Simulation summary

* Al5GaP3As3 (space group P3m1), Pb on the Al site (site 3 of 5), 1 in every 20 substituted: GGA-PBEsol substitution energy E_sub 2.32 eV
* R-niobium pentoxide (space group C2/m): revPBE formation energy per atom -2.57 eV/atom; vs lab value: Nb2O5 (phase not stated): formation enthalpy = -1901 kJ/mol (298 K)
* ReMo2VS8, 2D sheet: GGA-PBE electron affinity (EA) 4.38 eV
* Ta2ZrC3 (space group P-3m1), (10-10) face, 5.5 Å thin film: MACE-MPA-0 (machine-learned potential) surface formation energy 3.42 J m⁻²
* 2H-tungsten ditelluride, 2D sheet, number of layers: 3: LDA ionization energy 4.89 eV
* monoclinic gallium telluride, 2D sheet, number of layers: 2: HSE06@PBE calculated band-gap energy 1.78 eV; vs lab value: GaTe (C2/m): band gap = 1.67 eV (nanostructure, 4 layers, room-temperature photoluminescence peak)
* potassium chloride (KCl), (001) face, 9.4 Å thin film: WC calculated band-gap energy 5.15 eV; vs lab value: bulk KCl (Fm-3m): band gap = 8.7 eV
* titanium disulfide (TiS2) (space group P-3m1), neutral S interstitial, 27-atom supercell: LDA density of electronic states g(E) within roughly 0.4 eV on either side of the Fermi level 0.321 states/eV per atom
* In3Ga2As5 (space group Imm2), (100) surface, 6.3 Å film: SevenNet-l3i5 (machine-learned potential) surface formation energy 0.47 J m⁻²
* ScAl7N8 (space group Cm), Hg substituting for Al (site 3 of 5), 7.14% Hg: GGA-PBEsol net spin magnetic moment per cell 1 μB, maximum site-projected spin moment 0.188 μB
* NbTaN (space group P3m1), (11-20) face, 6.2 Å thin film: GGA-PBEsol surface formation energy 3.02 J m⁻²
* Li4Mg2SiSn (space group Cmm2): LAK calculated E_LUMO − E_HOMO 0.146 eV
* GaIn2Sb3 (space group P3m1): GGA-PBE (remark: doubtful) density of electronic states g(E) within roughly 0.4 eV on either side of the Fermi level 0.070 states/eV per atom
* ScInCu2O4 (space group P-3m1), neutral O vacancy (site 2 of 2), relative to the pure elements, supercell of 32 atoms: SevenNet-l3i5 (machine-learned potential) defect formation energy 3.96 eV
* ω-tungsten diboride, Cr on the W site, 1 in every 16 substituted: GGA-PBEsol substitution energy E_sub -0.14 eV
* indium phosphide (InP), (110) face, 4.2 Å thin film: GGA-PBEsol surface formation energy 0.58 J m⁻²; vs lab value: surface energy = 0.86 J/m² (single crystal, (110) face, indentation bend fracture)
* AlIn3P4 (space group P3m1), (11-20) face, 6.1 Å thin film: GGA-PBEsol ionization energy 5.56 eV
* Ni3Pt (space group C2/m): r²SCAN density of electronic states g(E) within roughly 0.2 eV on either side of the Fermi level 1.130 states/eV per atom, degree of spin polarisation around EF -74.68 %, maximum site-projected spin moment 0.913 μB
* ZnMgSe2 (space group P3m1), (11-20) face, 6.2 Å thin film: HSE06+D4 calculated band-gap energy 3.43 eV
* In2GaLi3O6 (space group C2/m): MACE-MPA-0 (machine-learned potential) volume 10.6 Å³/atom
* Zn3MgS2Se2 (space group P3m1), neutral S vacancy (next to 3 Mg and 1 Zn), 32-atom supercell: r²SCAN mean outward displacement of first-shell atoms from the defect site -0.243 Å, greatest distance moved by any host atom 0.609 Å
* AlNbHfC (space group P-3m1), neutral Al vacancy, 32-atom supercell: GGA-PBE density of electronic states g(E) within roughly 0.4 eV on either side of the Fermi level 0.439 states/eV per atom
* tetragonal tin monoxide, 2D sheet, 1-layer slab: PBE+D3(BJ) ionization energy 5.39 eV; vs lab value: SnO (P4/nmm): ionisation energy = 4.65 eV (film, p-type, measured in air, photoelectron spectroscopy in air)
* gold monoselenide (AuSe) (space group C2/m), (010) face, 5.6 Å thin film: r²SCAN (remark: doubtful: it includes the strain energy of another functional's geometry) surface formation energy 0.83 J m⁻²